First-principles data

Crystal & Symmetry & System & experimental value & Theory & Remark & Result \\
\hline
tetragonal Zr$_{2}$TaRh & P4/mmm, No. 123 & substitutional Sn on the Ta site (SnTa), 1/8 substitution & - & rev-vdW-DF2 & - & electronic density of states near the Fermi level (within about 0.4 eV) 0.916 states/eV per atom \\
Cu$_{3}$Sn & - & thin (0001)-oriented layer, ~8 Å thick, outermost Sn replaced by In & - & GGA-PBEsol & - & work function 4.63 eV \\
BaNbAs & P4/nmm & - & - & BEEF-vdW & - & electronic density of states near the Fermi level (within about 0.4 eV) 0.470 states/eV per atom \\
monoclinic Ta$_{2}$PdSe$_{6}$ & C2/m, No. 12 & neutral Ta-on-Pd antisite (TaPd), pure-element reservoirs, 45-atom supercell & - & MACE-MPA-0 (machine-learned potential) & doubtful: it includes the strain energy of another functional's geometry & formation energy 0.41 eV \\
ScInAl & - & thin (11-20)-oriented layer, ~14 Å thick, outermost Al replaced by Mg & - & HISS & - & work function 4.20 eV \\
monoclinic CaMg$_{6}$Cu$_{6}$ & C2/m, No. 12 & substitutional Fe on the Cu site (FeCu) (site 2 of 2), 1/12 substitution & - & HSE06 & - & ΔE$_{sub}$ 0.55 eV \\
monoclinic Hf$_{4}$AlGe$_{7}$ & C2, No. 5 & substitutional Si on the Al site (SiAl), 1/4 substitution & - & r²SCAN & - & electronic density of states near the Fermi level (within about 0.4 eV) 0.203 states/eV per atom \\
tetragonal Ba$_{2}$Mn$_{3}$As$_{2}$O$_{2}$ & I4/mmm, No. 139 & - & - & r²SCAN+SOC & not the ground state & magnetization M 1.11 μB/atom \\
rhombohedral CdSn$_{3}$Se$_{4}$(10-10) & R-3m, No. 166 & film 6.0 angstroms in thickness & - & vdW-DF3-opt1 & - & E$_{vac}$ − E$_{VBM}$ 4.93 eV \\
cubic ScCu$_{4}$In & F-43m, No. 216 & substitutional Zn on the Cu site (ZnCu), 1/16 substitution & - & MACE-MPA-0 (machine-learned potential) & - & ΔE$_{sub}$ 0.03 eV \\
KTlI2 & R-3m & Cd substituting for Tl, 1 in 7 & - & GGA-PBEsol & - & ΔE$_{sub}$ 1.41 eV \\
cubic Rh$_{2}$CuSi & Fm-3m, No. 225 & substitutional Ru on the Rh site (RuRh), 1/16 substitution & - & r²SCAN+SOC & - & electronic density of states near the Fermi level (within about 0.4 eV) 0.501 states/eV per atom \\
ScIn3Ga2N6 & P3m1 & neutral Sc-on-Ga antisite (site 1 of 2), 36-atom cell & - & GGA-PBEsol & - & theoretical largest E$_{g}$ near the Fermi energy 0.901 eV; theoretical energy separation between the highest filled and lowest empty states 0.901 eV \\
Pd3Pb2Se2 & R-3m & Ge substituting for Pb (6-fold site), 1 in 8 & - & PET-MAD-S 1.6 (machine-learned potential) & - & ΔE$_{sub}$ 0.88 eV \\
tetragonal MgCdTaPd$_{9}$ & I4/mmm, No. 139 & - & - & r²SCAN+D3(BJ)-ATM & - & theoretical bandgap 0.00 eV \\
monoclinic KMnF$_{3}$ (potassium manganese fluoride) & P2$_{1}$/m, No. 11 & - & - & LDA+U & not the ground state & magnetization M 1.00 μB/atom \\
MnFe$_{2}$Ge & - & thin (110)-oriented layer, ~8 Å thick, outermost Fe replaced by Ru & - & HSE06 & doubtful & spin polarization near E$_{F}$ 32.07 % \\
orthorhombic ordered Cd$_{0.75}$Hg$_{0.25}$O(110) & Pmn2$_{1}$, No. 31 & film 9.6 angstroms in thickness & - & GGA-PBEsol & - & surface energy σ 0.68 J/m2 \\
MgMoN2 & P63/mmc & - & - & optB88-vdW & - & theoretical largest E$_{g}$ near the Fermi energy 0.771 eV; theoretical energy separation between the highest filled and lowest empty states 0.771 eV \\
tetragonal Mg$_{2}$PdSn$_{2}$(001) & I4$_{1}$/amd, No. 141 & film 9.8 angstroms in thickness & - & mBEEF & - & work function 4.12 eV \\
tetragonal KTaN$_{2}$ & I-42d, No. 122 & - & KTaN2 (Pbca): band gap = 2.5 eV (powder, diffuse reflectance) & HSE06 & - & theoretical largest E$_{g}$ near the Fermi energy 3.688 eV; theoretical energy separation between the highest filled and lowest empty states 3.688 eV \\
monoclinic V$_{4}$Mo$_{5}$ & C2/m, No. 12 & - & - & GGA-PBEsol & - & formation energy -0.13 eV atom⁻¹ \\
triclinic CaAsSe$_{3}$ & P1, No. 1 & - & - & AM05 & - & theoretical largest E$_{g}$ near the Fermi energy 0.861 eV; theoretical energy separation between the highest filled and lowest empty states 0.861 eV \\
Y2PtSi & P21/m & (001) surface, 7.3 Å film & - & PET-OMAD-S (machine-learned potential) & - & surface energy σ 1.28 J/m2 \\